First-principles data

Q: What does GGA-PBE give for C incorporated on the N sublattice (C_N) (next to 1 Nb and 5 Ta) in monoclinic NbTa2N3 in Cm, no. 8 (11.1% C doping) (remark: doubtful)?
A: The density of states within about 0.4 eV of the Fermi level is 0.228 states/eV per atom.

Q: What does r²SCAN give for MoSi3C4 in P3m1 (remark: doubtful: the average over energy may be far from the value at the Fermi level itself, and can even change the other way)?
A: The density of states within about 0.4 eV of the Fermi level is 0.279 states/eV per atom.

Q: What does r²SCAN give for a neutral vacant Nb site (Vac_Nb) (site 1 of 4) in orthorhombic Nb4AsP3 in Pmm2, no. 25 (32-site supercell)?
A: The density of states within about 0.4 eV of the Fermi level is 0.422 states/eV per atom.

Task: estimate the r²SCAN result for rhombohedral elemental antimony in R-3m, no. 166 (remark: doubtful).
Answer: density of states within about 0.4 eV of the Fermi level 0.139 states/eV per atom

Task: estimate the GGA-PBEsol result for a neutral vacant Zr site (Vac_Zr) (site 1 of 3) in rhombohedral Zr5CN4 in R-3m, no. 166 (30-site supercell).
Answer: density of states within about 0.4 eV of the Fermi level 0.242 states/eV per atom

Q: What does GGA-PBE give for Nb incorporated on the Hf sublattice (Nb_Hf) in tetragonal AlHf in P4/mmm, no. 123 (6.25% Nb doping)?
A: The density of states within about 0.4 eV of the Fermi level is 0.701 states/eV per atom.

Measurements on SnCo2Ti (Fm-3m) find an ordered moment of 1.03 μB (for Co, Moment per Co).
Task: estimate the WC result for Heusler SnCo2Ti.
Answer: density of states within about 0.4 eV of the Fermi level 0.518 states/eV per atom, spin polarisation near the Fermi level 8.44 % and largest spin moment on one atom 0.993 μB

Q: What does r²SCAN give for Au3Ag3Sn2 in P-6m2 (remark: doubtful)?
A: The density of states within about 0.4 eV of the Fermi level is 0.254 states/eV per atom.

Q: What does LDA (VWN) give for rhombohedral PbMg5 in R32, no. 155 (remark: doubtful)?
A: The density of states within about 0.4 eV of the Fermi level is 0.477 states/eV per atom.

Task: estimate the GGA-PBEsol result for monoclinic TiSi2 (titanium disilicide) in C2/c, no. 15.
Answer: density of states within about 0.4 eV of the Fermi level 0.284 states/eV per atom

Task: estimate the PW91 result for B2 ruthenium monoaluminide in Pm-3m, no. 221.
Answer: density of states within about 0.4 eV of the Fermi level 0.732 states/eV per atom

Task: estimate the SCAN result for AuGaAl in I-4m2 (under +4.5% of biaxial strain in the (001) plane).
Answer: density of states within about 0.4 eV of the Fermi level 0.276 states/eV per atom

Task: estimate the TPSS result for Hf substituting for Ti (site 3 of 3) in Ti5NbRu6 in I4/mmm (20% Hf).
Answer: density of states within about 0.4 eV of the Fermi level 0.508 states/eV per atom

Task: estimate the GGA-PBE result for Li substituting for Cu in MoIrCuAl6 in Cm (1 in 4).
Answer: density of states within about 0.4 eV of the Fermi level 0.444 states/eV per atom

Task: estimate the GGA-PBE result for O incorporated on the N sublattice (O_N) (next to 2 Nb and 4 Ta) in orthorhombic NbTaN2 in Pmm2, no. 25 (25% O doping) (remark: doubtful).
Answer: density of states within about 0.4 eV of the Fermi level 0.336 states/eV per atom

Task: estimate the AM05 result for Si2CGe in Pmn21.
Answer: density of states within about 0.4 eV of the Fermi level 0.134 states/eV per atom